When tetragonal GaBP₂ (space group P4̄m2) is calculated with WC, the shear modulus (Hill average) is 80.14 GPa, the Young's modulus (Hill average) is 196.2 GPa, the elastic constant C11 is 229.8 GPa, the elastic constant C12 is 38.16 GPa and the elastic constant C13 is 75.84 GPa.

When 3R-TaSe2 (space group R3m) is calculated with HSEsol, the theoretical band gap is 0.00 eV. Measurements on TaSe2 (R3m) find a band gap of 0 eV (a metal, no gap).

We ran EAM (force field) on fcc Au (-0.75% uniaxial strain parallel to [111]) and found that its energy relative to the unstrained cell is 0.369 meV/atom and its uniaxial stress, positive in tension is -0.926 GPa.

When hexagonal Ca₃BAsO₃ (space group P6₃/mmc) is calculated with r2SCAN, the static dielectric constant is 12.9.

We ran PET-OMat-S (machine-learned potential) on NiSc2SiO6 (space group R-3) and found that its volume is 10.2 Å³ per atom.

We ran PET-MAD-S 1.6 (machine-learned potential) on monoclinic CsAgF₅ (space group C2/m) and found that its lowest optical phonon at the zone centre (negative if imaginary) is 58.20 cm⁻¹.

When tetragonal Ba₂HfSe₄ (space group I4/mmm) is calculated with SevenNet-l3i5 (machine-learned potential), the shear modulus (Hill average) is 18.51 GPa, the Young's modulus (Hill average) is 49.25 GPa, the elastic constant C11 is 90.54 GPa, the elastic constant C12 is 22.18 GPa, the elastic constant C13 is 28.33 GPa and the elastic constant C33 is 97.57 GPa.

When orthorhombic Mg₃Y₆Cu₂Ni (space group Cmmm) ((010)-plane biaxial strain: -0.5%) is calculated with PET-OMat-S (machine-learned potential), the volume is 23.7 Å³ per atom.

We ran r2SCAN on rhombohedral Ba₃PtAu₂P₃ (space group R32) (remark: without LO-TO splitting) and found that its highest zone-center phonon is 297 cm⁻¹.

We ran LDA on Ag2CuAl3 (space group P-3m1) and found that its density of states within about 0.2 eV of the Fermi level is 0.357 states/eV per atom.

When Pt6Ag2B (space group Fm-3m) is calculated with optB86b-vdW, the volume is 15.0 Å³ per atom.

When monoclinic Na₂Hg₂TeSe (space group C2/m) is calculated with PBEsol, the hole mass (harmonic mean over directions) is 0.367 m_e, the shear modulus (Hill average) is 5.31 GPa, the Young's modulus (Hill average) is 13.97 GPa, the highest zone-centre vibration of the computed cell is 221.3 cm⁻¹, the energy of mixing from NaHgSe and NaHgTe in the C2/m structure is 2.341 meV/atom and the Poisson's ratio (Hill average) is 0.315.

When tetragonal Nb₂TaRh (space group P4/mmm) is calculated with HSE06, the formation energy is -0.30 eV per atom.

When Ta2V3Al (space group R-3m) is calculated with HSE06, the volume is 14.9 Å³ per atom.

When SrRhF6 (space group R-3) (on the lattice of CaRhF6) is calculated with r2SCAN, the largest spin moment on one atom is 0.644 μB.

When LiZrIrPb (space group F-43m) is calculated with vdW-DF-cx, the volume is 17.5 Å³ per atom.

We ran PBEsol on tetragonal HfWSn (space group I4/mmm) and found that its volume is 19.7 Å³ per atom.

When CaAu2AlS4 (space group I-42m) is calculated with HSEsol+SOC, the density of states within about 0.2 eV of the Fermi level is 0.236 states/eV per atom.

We ran HSE03 on rhombohedral LaTlS₂ (space group R3̄m) and found that its theoretical band gap is 2.51 eV.

When orthorhombic CaAg₂GeS₄ (space group I222) (+1.5% uniaxial strain parallel to [100]) is calculated with AM05, the volume is 21.3 Å³ per atom.

We ran r2SCAN+SOC on monoclinic Cu₂HgGeSe₃Te (space group Cm) (remark: doubtful: it includes the strain energy of another functional's geometry) and found that its formation energy is -0.26 eV per atom.

When tetragonal ZrZnSn₂ (space group P4/mmm) is calculated with PET-OMat-S (machine-learned potential), the shear modulus (Hill average) is 13.78 GPa, the Young's modulus (Hill average) is 39.00 GPa, the elastic constant C11 is 81.52 GPa, the elastic constant C12 is 78.15 GPa, the elastic constant C13 is 64.06 GPa and the elastic constant C33 is 114.3 GPa.

When rhombohedral NaLuPo₂ (space group R3̄m) is calculated with vdW-DF-C09, the elastic constant C13 is 19.26 GPa, the elastic constant C33 is 43.92 GPa, the elastic constant C44 is 21.27 GPa, the Poisson's ratio (Hill average) is 0.239, the longitudinal speed of sound in a polycrystal is 2.725 km/s and the transverse speed of sound in a polycrystal is 1.596 km/s.

We ran r2SCAN+D3(BJ)-ATM on monoclinic AuAsO₄ (space group C2/c) and found that its static dielectric constant is 6.1.